- MoFeGa [I4mm, No. 107]: GGA-PBEsol (remark: doubtful) volume 12.8 Å³/atom
- HfNbS4 [P-3m1], on the lattice of HfNbSe4: TASK calculated band gap 0.00 eV
- SnPt$_{2}$STe$_{4}$Se [Cm, No. 8], +4.5% shear strain between [001] and [010]: HSE06+D3(BJ) density of states within about 0.2 eV of the Fermi level 0.101 states/eV per atom
- Sr$_{2}$CuO$_{2}$I [R-3m, No. 166], -0.8% biaxial strain in the (0001) plane: LDA calculated band gap 2.27 eV
- TlOBr [Pmmn, No. 59]: HSE06+D3(BJ) calculated smallest direct gap 1.917 eV
- CeIr$_{3}$ [R-3m, No. 166], -1.6% uniaxial strain along [11-20]: GGA-PBEsol volume 17.4 Å³/atom; vs experiment: unstrained CeIr3 (R-3m): volume 17.65 Å³/atom (diffraction)
- Sr$_{2}$MoO$_{4}$ [I4/mmm, No. 139], on the lattice of Sr2VO4: LDA density of states within about 0.2 eV of the Fermi level 0.301 states/eV per atom
- Y$_{3}$InS$_{6}$ [Cmc2$_{1}$, No. 36]: GGA-PBEsol energy of formation -1.75 eV/atom
- V$_{9}$MoW [Cm, No. 8]: MACE-MPA-0 (machine-learned potential) volume 13.9 Å³/atom
- VGe$_{2}$ [I4/mmm, No. 139]: HSE elastic Debye temperature 536.8 K
- MgLuAg$_{2}$ [P4/mmm, No. 123]: HSE density of states within about 0.2 eV of the Fermi level 0.461 states/eV per atom, mean Fermi velocity 6.983 10⁵ m/s
- FeNiAg$_{2}$ [P4mm, No. 99]: GGA-PBEsol lowest optical phonon at the zone centre (negative if imaginary) 93.14 cm⁻¹
- Mo$_{4}$Se$_{2}$TeS$_{5}$ [Cm, No. 8]: r2SCAN+rVV10 density 5.591 g/cm³, mean distance to the nearest neighbour 2.455 Å, lattice constant a 11.67 Å, lattice constant b 6.458 Å, lattice constant c 8.602 Å, β of the conventional cell 130.5 °
- Pb$_{4}$CdS$_{3}$Se$_{2}$ [I4/mmm, No. 139]: HSE lattice constant a 4.264 Å, lattice constant c 29.65 Å, density 7.363 g/cm³, mean distance to the nearest neighbour 2.753 Å, shortest distance from Se to its first shell of neighbours 2.685 Å, longest distance from Se to its first shell of neighbours 3.323 Å
- Sc$_{2}$FeGa$_{4}$Sn$_{2}$ [I4/mmm, No. 139], -0.75% biaxial strain in the (001) plane: HSE (remark: doubtful) density of states within about 0.2 eV of the Fermi level 0.195 states/eV per atom
- UCo$_{4}$Sn [F-43m, No. 216]: MACE-MPA-0 (machine-learned potential) energy of formation -0.10 eV/atom
- NiAu4Cu3 [Pmmm]: r²SCAN density of states within about 0.2 eV of the Fermi level 0.421 states/eV per atom, shear modulus (Hill average) 29.31 GPa, Young's modulus (Hill average) 82.98 GPa, Poisson's ratio (Hill average) 0.415, longitudinal speed of sound in a polycrystal 3.674 km/s, transverse speed of sound in a polycrystal 1.398 km/s
- NaHTe [P2$_{1}$/m, No. 11]: LDA energy of formation -0.41 eV/atom
- Cs2Rh2NiS4 [Cmme], -1.6% biaxial strain in the (001) plane: HSE longest distance from Cs to its first shell of neighbours 4.141 Å
- CoI3 [C2/m], +1.6% uniaxial strain along [010]: r2SCAN+rVV10 (remark: doubtful) hole mass (harmonic mean over directions) 1.353 m_e
- RbNaZnSe$_{2}$ [C2/c, No. 15]: HSE volume 29.3 Å³/atom
- WCoPt2 [I4/mmm], spins ferromagnetic: r²SCAN calculated band gap 0.00 eV
- PbCdF$_{4}$ [C2/m, No. 12], on the lattice of PbCuF4: optPBE-vdW mean electron mass 0.57 m_e
- Al$_{4}$PBiSb$_{2}$ [I-42m, No. 121]: GGA-PBEsol mean electron mass 0.12 m_e